Computed values

| Formula | Space group | Case | Method | Remark | Result | lab value |
|---|---|---|---|---|---|---|
| TaS2 | P63mc | - | optB86b-vdW | - | layer exfoliation energy 26.8 meV/Å² | - |
| tetragonal Al3Ni2Li2 | No. 139 | - | DFT-r2SCAN | - | modulus of rigidity 46 GPa; Young's modulus (Y) 107 GPa | - |
| orthorhombic CoNi2KO4 | No. 65 | - | r2SCAN+U+rVV10 | - | atomic volume 10 A^3/atom | - |
| monoclinic AgGePH3I3 | No. 9 | - | a search for surface states (r2SCAN) | - | theoretical portion of the bandgap spanned by surface states 0.00 eV; theoretical energy by which filled surface states extend into the bandgap 0.00 eV; theoretical extent of unoccupied surface states into the band gap 0.00 eV | - |
| M'-TaYO4 | No. 13 | - | DFT-r2SCAN | - | density 7.53 g/cm³; energy above the convex hull of competing phases -67 meV/atom; energy of cohesion 7.47 eV per atom | TaYO4 (M' monoclinic, P2/c): density 7.55 g/cm³ (lightly doped phosphor) |
| triclinic Ga7InMg4Te16 | No. 1 | (111) facet | DFT-r2SCAN | - | surface energy γ 0.4 J/m^2 | - |
| cubic TaInO3 | No. 227 | (111) facet | DFT-r2SCAN | - | surface energy γ 1.0 J/m^2 | - |
| long-period superstructure ε-SnCu3 | - | - | DFT-r2SCAN | - | modulus of rigidity 46 GPa; Young's modulus (Y) 123 GPa | SnCu3 (Pmmn): shear modulus 41.69 GPa (293 K, from Young's modulus and Poisson's ratio measured in compression); SnCu3 (phase not stated): Young's modulus 133 GPa (296 K) |
| trigonal Al12W | No. 143 | - | DFT-r2SCAN | - | modulus of rigidity 67 GPa; Young's modulus (Y) 168 GPa | - |
| rhombohedral Al15Ga16Si2As31 | No. 160 | - | r2SCANh | - | theoretical fundamental gap including spin–orbit effects 0.73 eV; energy above the convex hull of competing phases 33 meV/atom | - |
| rhombohedral Zr8C5 | No. 166 | - | DFT-r2SCAN | - | density 6.27 g/cm³; energy above the convex hull of competing phases 26 meV/atom; energy of cohesion 7.26 eV per atom; density of states at the Fermi level 0.30 per eV per atom | - |
| hexagonal BiBO3 | No. 173 | - | HSE06 with spin-orbit coupling | - | offset of the lowest direct bandgap above the fundamental bandgap (HSE06 hybrid functional with spin–orbit interaction) 0.43 eV; SOC-induced band gap narrowing (HSE06) 0.59 eV | - |
| triclinic FeGeSi30 | No. 1 | (101) facet, treated as non-magnetic | DFT-r2SCAN | may be polar | surface energy γ 1.5 J/m^2 | - |
| orthorhombic Pd9Rb3Ge4Si2 | No. 74 | - | DFT-r2SCAN | - | energy above the convex hull of competing phases 45 meV/atom; density of states at the Fermi level 0.20 per eV per atom | - |
| trigonal AuNb2C | No. 164 | - | DFT-r2SCAN | - | net spin moment 0.0 Bohr magnetons per atom | - |
| tetragonal OsW8Si18 | No. 139 | - | DFT-r2SCAN | - | heat of formation -0.3 eV per atom | - |
| hexagonal NbN | No. 189 | - | PBEsol, with faces that a learned potential relaxed and DFT didn't | - | 5 nm particle formation energy from slabs optimized with a machine learning potential rather than DFT -1.052 eV per atom | - |
| CuPt-ordered Ga0.5Al0.5As | - | - | DFT-HSE06 | - | heat of formation -0.5 eV per atom | - |
| CsCl-type RhMg | No. 221 | (110) facet | r2SCAN+rVV10 | - | vacuum work function 4.4 eV | - |
| monoclinic V2OF8 | No. 9 | - | r2SCAN+U+rVV10 | - | layer exfoliation energy 15.6 meV/Å² | - |
| rhombohedral Ir2Ti3C2 | No. 166 | - | DFT-r2SCAN | - | modulus of rigidity 141 GPa; Young's modulus (Y) 355 GPa | - |
| trigonal In3CuNi | No. 156 | - | r2SCAN+rVV10 | - | heat of formation -0.1 eV per atom | - |
| Sc4ZrN4 | C2/m | (133) surface | DFT-r2SCAN | - | vacuum work function 2.6 eV | - |
| Gd12Mg3Al10Si6O48 | R-3 | ion: Cu, by: interstitial, directions: 1 | a learned potential (on structures that it relaxed and DFT didn't) | - | MLIP migration barrier of interstitial Cu along the lowest-energy path 3.87 eV | - |